| Crystal | Space group | Case | Method | Remark | Result | lab value |
|---|---|---|---|---|---|---|
| cubic indium nitride | - | - | DFT-PBE | - | transverse speed of sound in a polycrystal 2.798 km/s; elastic Debye temperature 367.4 K | InN (P63mc): Debye temperature 660 K (calorimetric, fit over narrow temperature range, heat capacity Debye fit) |
| alpha-cobalt | P6$_{3}$/mmc, #194 | - | EAM (force field) | - | shear modulus (Hill average) 66.67 GPa; Young's modulus (Hill average) 179.0 GPa; elastic constant C11 264.9 GPa; elastic constant C12 158.8 GPa; elastic constant C13 124.0 GPa; elastic constant C33 362.2 GPa | shear modulus 75 GPa, Young's modulus 215 GPa (α (hexagonal), 293 K), C11 319.5 GPa (hcp), C12 165 GPa (hcp, single crystal, 298 K, adiabatic), C13 103 GPa (hcp), C33 358 GPa (hexagonal, 298 K) |
| monoclinic Ta$_{2}$YLuO$_{8}$ | P2, #3 | - | DFT-PBE | - | mean distance from the Y site to its 6 nearest neighbours 2.313 Å | - |
| orthorhombic Zn$_{3}$Cd$_{4}$S$_{7}$ | Imm2, #44 | - | PET-OMAD-S+D3(BJ) (machine-learned potential) | without LO-TO splitting | highest zone-center phonon frequency 334 cm⁻¹ | - |
| rhombohedral In$_{3}$ScO$_{6}$ | R3, #146 | under biaxial strain of -0.8% in the (0001) plane | DFT-PBE | - | mean electron effective mass 0.27 electron masses | - |
| delta-Ni$_{3}$Nb | - | under biaxial strain of -1.2% in the (010) plane | AM05 | - | density of states within about 0.2 eV of the Fermi level 0.664 states/eV per atom | - |
| HfSSe | - | 2D sheet, biaxial strain ε$_{∥}$ = +0.8% | DFT (LDA) | - | energy relative to the unstrained cell 1.179 meV/atom; mean in-plane stress, positive in tension 0.740 N/m | - |
| trigonal WNbS$_{2}$Se$_{2}$ | P3m1, #156 | - | PBE+D3(BJ) | - | density of states within about 0.2 eV of the Fermi level 0.461 states/eV per atom; shear modulus (Hill average) 37.09 GPa; Young's modulus (Hill average) 91.82 GPa; elastic constant C11 192.3 GPa; elastic constant C12 49.76 GPa; elastic constant C13 10.75 GPa | - |
| monoclinic AlGaP$_{2}$ | Cm, #8 | biaxially strained by +3% in the (010) plane, cell otherwise fixed | DFT-PBE | - | energy relative to the unstrained cell 21.01 meV/atom; mean in-plane stress, positive in tension 5.168 GPa | - |
| monoclinic ZnSnO$_{2}$ | Pm, #6 | at 16 GPa | PET-OMat-S+D3(BJ) (machine-learned potential) | - | volume 12.4 Å³ per atom | - |
| monoclinic Pt$_{2}$HfTaTe$_{8}$ | P2/m, #10 | - | DFT-PBEsol | - | mean distance from the Hf site to its 6 nearest neighbours 2.853 Å | - |
| GaAl7N8 | Cm | - | MACE-MPA-0 (machine-learned potential) | - | formation energy -1.35 eV per atom | - |
| hexagonal SiO$_{2}$ (silica) | P6$_{2}$22, #180 | uniaxial strain ε = +2% along [0001] | HSE06@PBE | - | calculated band gap 7.48 eV | unstrained SiO2 (phase not stated): band gap 9.0 eV (300 K) |
| orthorhombic Al$_{3}$GaAu$_{2}$ | Pmmm, #47 | - | DFT-PBEsol | doubtful: it relaxed to a cell whose proportions differ from the given one's by over 8% | volume 18.8 Å³ per atom | - |
| antiperovskite SnCa$_{3}$O | Pm-3m, #221 | - | DFT-PBEsol | - | lattice constant a 4.780 Å; density 3.877 g/cm³; mean distance to the nearest neighbour 2.588 Å | a = 4.827 Å (single crystal, 295 K, single-crystal X-ray diffraction) |
| cubic cesium iodide | - | - | GW (G0W0@LDA) | - | calculated band gap 5.48 eV | optical gap 5.88 eV (9 K, three-photon spectroscopy) |